{"compound": "Hg2SeTe", "space_group": "P3m1", "system": "(11-20) surface, 9.1 Å film", "method": "DFT-LDA", "ionization potential [eV]": 5.51}
{"compound": "InGaAlAs3(010) slab", "space_group": "Imm2", "system": "10.4 Å film", "method": "r2SCAN meta-GGA", "ionization potential [eV]": 5.24}
{"compound": "SnSi5C6", "space_group": "Cm", "system": "point defect C_Si^{0} (site 5 of 5), 24-atom cell", "method": "GFN1-xTB (tight binding)", "calculated largest energy gap near the Fermi level [eV]": 1.383, "calculated gap between the highest occupied and lowest unoccupied levels [eV]": 1.383}
{"compound": "HfNbCN", "space_group": "R3m", "method": "DFT-LDA", "mean density of states in a window of roughly ±0.4 eV centred on E_F [states/eV per atom]": 0.319}
{"compound": "La5YO9", "space_group": "P3m1", "system": "point defect Vac_La^{0} (site 3 of 5), 45-atom cell", "method": "DFT (PBEsol)", "calculated largest energy gap near the Fermi level [eV]": 3.706, "calculated gap between the highest occupied and lowest unoccupied levels [eV]": 0.000}
{"compound": "In4Sb4SeSTe10", "space_group": "P1", "method": "PET-OMat-S+D3(BJ) (machine-learned potential)", "V/N [Å3/atom]": 29.7}
{"compound": "RuCoNiGe6", "space_group": "P3m1", "system": "point defect As_Ge (next to 1 Co, 6 Ge and 3 Ru), 1 in 24", "method": "DFT (PBE)", "unit-cell edge length a [angstrom]": 4.078, "cell length c [angstrom]": 10.10, "mean dopant–neighbour distance over the 10 closest atoms [angstrom]": 2.783, "per-atom volume change ΔV/V_0 [%]": 0.118}
{"compound": "Ge2SSe", "space_group": "P21/m", "system": "atomically thin sheet, 1 layer", "method": "revPBE", "calculated bandgap [eV]": 1.32, "experiment": "bulk Ge2SSe (alloy, Pnma): band gap = 1.28 eV (optical absorption)"}